{"compound": "Na5LiS6", "space_group": "Amm2, No. 38", "system": "-2.25% biaxial strain parallel to (001)", "method": "HSE06@PBE", "calculated smallest direct gap [eV]": 2.765}
{"compound": "spinel ZnIn2O4", "space_group": "Fd-3m", "system": "+1% uniaxial strain along [111]", "method": "DFT-LDA", "mean electron effective mass [electron masses]": 0.16}
{"compound": "Li2Na3Ag3Se4", "space_group": "Cm, No. 8", "method": "RPBE", "mean electron effective mass [electron masses]": 0.21}
{"compound": "Zn5S2SeTe2", "space_group": "I-4m2", "method": "PET-OMAD-S (machine-learned potential)", "bulk modulus [GPa]": 61}
{"compound": "In5AlP6", "space_group": "P-4m2", "system": "at 3 GPa", "method": "SCAN", "mean electron effective mass [electron masses]": 0.13}
{"compound": "W2Mo2S5Se3", "space_group": "P3m1, No. 156", "system": "+3% biaxial strain parallel to (0001)", "method": "CHGNet 0.3.0+D3(BJ) (machine-learned potential)", "volume [Å³ per atom]": 19.0}
{"compound": "Li3Fe3PdO8", "space_group": "R-3m, No. 166", "method": "GGA-PBEsol", "formation energy [eV per atom]": -1.34}
{"compound": "Mg2Lu", "space_group": "P6_3/mmc, No. 194", "method": "MACE-MPA-0 (machine-learned potential)", "elastic constant C44 [GPa]": 18.78, "Poisson's ratio (Hill average)": 0.374}
{"compound": "L12 Fe3Ga", "space_group": "Pm-3m", "method": "GGA-PBE", "volume [Å³ per atom]": 12.2, "measured": "volume = 12.45 Å³/atom (diffraction)"}
{"compound": "NiPd", "space_group": "P-6m2, No. 187", "method": "GGA-PBE", "net magnetic moment [μB per atom]": 0.53}
{"compound": "ordered Ge0.3Si0.7", "space_group": "R3m, No. 160", "system": "(010) plane strained biaxially by +1.6%, remaining dimensions unchanged", "method": "GFN1-xTB (tight binding)", "calculated smallest direct gap [eV]": 0.575}
{"compound": "B2 MnHg", "method": "PET-OMat-S (machine-learned potential)", "shear modulus (Hill average) [GPa]": 19.84, "Young's modulus (Hill average) [GPa]": 55.01, "Poisson's ratio (Hill average)": 0.386}
{"compound": "Hf2ZrNbO8", "space_group": "Amm2, No. 38", "method": "TPSS", "remark": "doubtful", "density of states within about 0.4 eV of the Fermi level [states/eV per atom]": 0.304}
{"compound": "lead zirconate titanate 50/50 (Pb2ZrTiO6)", "space_group": "I4mm, No. 107", "method": "LAK", "energy relative to the P4/mmm structure [meV/atom]": -45.16}
{"compound": "AlYSc2O6", "space_group": "R32, No. 155", "method": "SevenNet-l3i5+D3(BJ) (machine-learned potential)", "formation energy [eV per atom]": -3.26}
{"compound": "Pb2HfZrO6", "space_group": "R3m", "method": "SevenNet-l3i5+D3(BJ) (machine-learned potential)", "elastic constant C44 [GPa]": 47.06}
{"compound": "Y2GeSiO7", "space_group": "C2/m, No. 12", "system": "-2% axial strain in the [100] direction", "method": "GGA-PBEsol", "lattice constant a [Å]": 10.46, "lattice constant b [Å]": 9.177, "lattice constant c [Å]": 6.905, "density [g/cm³]": 4.388, "mean distance to the nearest neighbour [Å]": 1.785, "shortest distance from Ge to its first shell of neighbours [Å]": 1.733}
{"compound": "In2Ga3P3As2", "space_group": "Cm, No. 8", "method": "GGA-PBE", "lowest optical phonon at the zone centre (negative if imaginary) [cm⁻¹]": 50.73}
{"compound": "Cs3CoBr5", "space_group": "I4/mcm, No. 140", "method": "GGA-PBEsol", "calculated band gap [eV]": 0.78}
{"compound": "CdZnSn2O6", "space_group": "R3, No. 146", "system": "54% unlike-species pairs, R3 ordering", "method": "GGA-PBEsol", "hole mass (harmonic mean over directions) [m_e]": 1.241, "shear modulus (Hill average) [GPa]": 50.09, "Young's modulus (Hill average) [GPa]": 133.2, "elastic constant C11 [GPa]": 258.7, "elastic constant C12 [GPa]": 134.7, "elastic constant C13 [GPa]": 76.27}
{"compound": "antimony(III) iodide (SbI3)", "space_group": "P6_3, No. 173", "method": "PET-OMat-S+D3(BJ) (machine-learned potential)", "volume [Å³ per atom]": 40.6, "measured": "SbI3 (R-3): volume = 42.20 Å³/atom (diffraction)"}
{"compound": "CsSnBrI2 perovskite", "space_group": "P4/mmm", "system": "-0.75% biaxial strain in the (001) plane", "method": "rev-vdW-DF2", "volume [Å³ per atom]": 45.8}
{"compound": "Eu2Ag2Ge3", "space_group": "Cmcm, No. 63", "method": "PBE+U", "formation energy [eV per atom]": -0.44}
{"compound": "InB3N4", "space_group": "Imm2, No. 44", "method": "DFT-LDA", "formation energy [eV per atom]": -0.34}
{"compound": "V5C2N3", "space_group": "R-3m, No. 166", "system": "lattice parameters set to Nb5C2N3 values", "method": "GGA-PBE", "mean distance to the nearest neighbour [Å]": 2.171, "mean distance from the V site to its 6 nearest neighbours [Å]": 2.225}
{"compound": "InGa2AlAs4", "space_group": "Cm, No. 8", "system": "-0.75% axial strain in the [001] direction", "method": "HSE", "calculated band gap [eV]": 1.56}
{"compound": "SbAl3PAs3", "space_group": "Pm, No. 6", "method": "DFT-LDA", "formation energy [eV per atom]": -0.23}
{"compound": "Cs2TlBiBr6", "space_group": "P4/mmm, No. 123", "system": "33% unlike-species pairs, P4/mmm ordering", "method": "GGA-PBE", "density [g/cm³]": 4.407, "mean distance to the nearest neighbour [Å]": 3.129}
{"compound": "Hf2ZrTiN4", "space_group": "Cm, No. 8", "system": "+3% biaxial strain parallel to (001)", "method": "PET-MAD-S 1.6 (machine-learned potential)", "energy relative to the unstrained cell [meV/atom]": 27.36, "mean in-plane stress, positive in tension [GPa]": 12.37}
{"compound": "CuO", "system": "sheet", "method": "GGA-PBEsol", "density of states within about 0.2 eV of the Fermi level [states/eV per atom]": 0.435}
{"compound": "TiNbPt4Al2", "space_group": "P4/mmm, No. 123", "method": "revTPSS", "density of states within about 0.2 eV of the Fermi level [states/eV per atom]": 0.848}
{"compound": "Sn5GeSi4", "space_group": "Imm2", "system": "-1% biaxial strain in the (001) plane", "method": "DFT-LDA", "energy relative to the unstrained cell [meV/atom]": 1.887, "mean in-plane stress, positive in tension [GPa]": -1.092}